DFT results

Q: What does DFT-PBE give for neutral antisite Sn on the Si sublattice (Sn_Si) (site 7 of 11) in Si11 Sn1 (Cm, monoclinic) (36-atom cell, Si-rich growth conditions)?
A: The formation energy is -1.1 eV.

Task: estimate the rVV10 result for the (010) surface of SnGeSi (Cm) (8.3 Å film, hydrogen-capped).
Answer: ionization potential 4.7 eV

Task: estimate the optB86b-vdW result for alpha-tin(II) selenide.
Answer: formation energy -0.5 eV/atom
As measured, it has a formation enthalpy of -88.7 kJ/mol (298.15 K).

Q: What does DFT (LDA) give for a 2D sheet of S1 Se3 Sn1 Ti1 (Cm, monoclinic) (3 layers thick)?
A: The density of states within about 0.2 eV of the Fermi level is 0.247 states/eV per atom.

Task: estimate the DFT-r2SCAN result for the (110) facet of CsCl-type LaZn (Pm-3m, cubic) (thickness t = 13.3 Å).
Answer: work function 3.1 eV

Q: What does PET-OMat-S (machine-learned potential) give for Ti3Nb2N5 (Immm) (remark: without LO-TO splitting)?
A: The highest zone-center phonon is 561 cm-1.

Task: estimate the DFT-PBE result for a (001) thin film of Al2 Cu3 (t_film ≈ 10 Å, surface ∥ parent {103}_tet, Sn replacing the outermost Al) (remark: doubtful).
Answer: density of states within about 0.2 eV of the Fermi level 0.294 states/eV per atom

Q: What does DFT-PBEsol give for SrCuP (P63/mmc)?
A: The lattice constant a is 4.068 Å and the lattice constant c is 8.435 Å.
Experimentally, it has a = 4.146, c = 8.376 Å (X-ray diffraction).

Q: What does HSEsol give for a neutral Bi vacancy defect (Vac_Bi) in a sheet of Bi1 Sb1 Te3 (calculated in a cell of 20 atoms) (remark: doubtful: a missing or small moment may come from starting with too little spin, or none)?
A: The net spin moment of the cell is 0.000 μB and the largest spin moment on one atom is 0.000 μB.

Q: What does DFT-PBE give for a Ta substitutional on Nb (Ta_Nb) in a sheet of Nb1 S1 Se1 (biaxial strain ε_∥ = +1%, Ta doping level 8.33%)?
A: The height between the outermost atoms is 3.225 Å, the mean distance from the doped site to its 6 nearest neighbours is 2.550 Å and the change in area per atom is 0.000 %.

Task: estimate the PBE0 result for β-Ge3N4 (P63/m).
Answer: calculated widest gap near the Fermi level 3.979 eV and calculated gap between filled and empty levels 3.979 eV

Q: What does DFT-PBEsol give for the (10-10) facet of Ge1 Sn1 (P63/mmc, hexagonal) (thickness t = 6.7 Å)?
A: The work function is 4.5 eV.

Q: What does HSE03 give for a (001) film of SrO (about 13 Å thick)?
A: The ionization potential is 4.4 eV.

Q: What does DFT (LDA) give for a sheet of 1T-VTe2 (P-3m1) (1 layer) (remark: doubtful: it includes the strain energy of another functional's geometry)?
A: The formation energy is -0.2 eV/atom.

Q: What does PBE+D3(BJ) give for a sheet of W2S3Se (Pm) (3 layers) (remark: doubtful)?
A: The electron affinity is 4.1 eV.

Q: What does BLYP give for a 2D sheet of Ge4 H1?
A: The ionization potential is 4.2 eV.